## Ru2CSi (space group P21)
PBE results
remark: doubtful: it includes the strain energy of another functional's geometry
formation energy from the elements: 0.14 eV atom⁻¹

## SnGeSe4 (space group No. 82)
PBE+D3(BJ) results
remark: doubtful: it includes the strain energy of another functional's geometry
formation energy from the elements: -0.25 eV atom⁻¹

## Sc2PBr3 (space group P4/mmm)
PET-MAD-S 1.6 (machine-learned potential) results
formation energy from the elements: -1.60 eV atom⁻¹

## BiLaO3 (space group No. 161)
WC results
remark: doubtful: it includes the strain energy of another functional's geometry
formation energy from the elements: -2.28 eV atom⁻¹

## Ba2NbRuO6 (space group No. 225)
PBE results
formation energy from the elements: -2.41 eV atom⁻¹

## hafnium titanate (HfTiO4) (space group No. 47)
r2SCAN results
formation energy from the elements: -3.58 eV atom⁻¹
experiment: HfTiO4 (orthorhombic alpha-PbO2 type, disordered, Pbcn): formation enthalpy = -2034 kJ/mol (powder, 298 K, oxide-melt solution calorimetry with tabulated oxide enthalpies)

## Sr2SnPbO6 (space group Fm-3m)
PBEsol results
formation energy from the elements: -1.98 eV atom⁻¹

## polar orthorhombic hafnium oxide (space group No. 29)
PBEsol results
remark: doubtful: it includes the strain energy of another functional's geometry
formation energy from the elements: -3.65 eV atom⁻¹
experiment: HfO2 (phase not stated): formation enthalpy = -1147.7 kJ/mol

## Pt3Te2 (space group No. 139), ultrathin sheet, 1L
PBE+D3(BJ) results
formation energy from the elements: 0.06 eV atom⁻¹

## Sb8SeS11 (space group Pm)
PBE+D3(BJ) results
formation energy from the elements: -0.37 eV atom⁻¹

## Ta3Nb2VN6 (space group P3)
PBE results
formation energy from the elements: -1.14 eV atom⁻¹

## Al6As5P (space group No. 8)
MS2 results
remark: doubtful: it includes the strain energy of another functional's geometry
formation energy from the elements: -0.62 eV atom⁻¹

## L12 Pd3Pt
SevenNet-0 (machine-learned potential) results
formation energy from the elements: -0.02 eV atom⁻¹

## GaAl6N7 (space group No. 160)
LDA results
remark: doubtful: it includes the strain energy of another functional's geometry
formation energy from the elements: -1.76 eV atom⁻¹

## PdNiInSb (space group No. 31)
r2SCAN results
formation energy from the elements: -0.32 eV atom⁻¹

## Fe2P-type Pt2Ge (space group No. 189)
rSCAN results
remark: doubtful: it includes the strain energy of another functional's geometry
formation energy from the elements: -0.36 eV atom⁻¹

## Ga4TeSeS2 (space group No. 6)
PBEsol results
formation energy from the elements: -0.44 eV atom⁻¹

## TiSnSSe3 (space group No. 8)
PBE+D3(BJ) results
formation energy from the elements: -0.74 eV atom⁻¹

## Ge2HfSiN4O2 (space group No. 1)
PBEsol results
formation energy from the elements: -1.27 eV atom⁻¹

## PbSnSTe (space group R3m)
PW91 results
remark: doubtful: it includes the strain energy of another functional's geometry
formation energy from the elements: -0.40 eV atom⁻¹

## AgHg3Li12 (space group No. 221)
PBE+D3 results
remark: doubtful: it includes the strain energy of another functional's geometry
formation energy from the elements: -0.27 eV atom⁻¹

## Na8TeSeO10 (space group No. 1)
MACE-MPA-0 (machine-learned potential) results
formation energy from the elements: -1.54 eV atom⁻¹

## Cd2HgCl6 (space group No. 12), ultrathin sheet, 1L
PBEsol+D3(BJ) results
remark: doubtful: it includes the strain energy of another functional's geometry
formation energy from the elements: -0.96 eV atom⁻¹

## rock-salt lithium hydride
r2SCAN results
formation energy from the elements: -0.49 eV atom⁻¹
experiment: formation enthalpy = -91 kJ/mol (NaCl type, 298 K)

## Mg5ZnS2Se3Te (space group Pm)
LDA results
remark: doubtful: it includes the strain energy of another functional's geometry
formation energy from the elements: -1.08 eV atom⁻¹

## TiTaSi4 (space group No. 22)
RPBE results
remark: doubtful: it includes the strain energy of another functional's geometry
formation energy from the elements: -0.47 eV atom⁻¹

## chalcopyrite AgAlS2 (space group I-42d)
r2SCAN results
remark: doubtful: it includes the strain energy of another functional's geometry
formation energy from the elements: -0.92 eV atom⁻¹

## Ca3MgCl8 (space group No. 12)
PBE+D3(BJ) results
formation energy from the elements: -2.40 eV atom⁻¹

## Sc4O3Se3 (space group No. 155)
PBE results
formation energy from the elements: -2.30 eV atom⁻¹

## Ti8CN3 (space group No. 21)
PBE results
remark: doubtful: it includes the strain energy of another functional's geometry
formation energy from the elements: -1.15 eV atom⁻¹

## galena (lead sulfide)
PBEsol results
formation energy from the elements: -0.56 eV atom⁻¹
experiment: formation enthalpy = -98.32 kJ/mol (single crystal, 298.15 K)

## SrCaBr2Cl2 (space group No. 160)
PBE results
formation energy from the elements: -2.29 eV atom⁻¹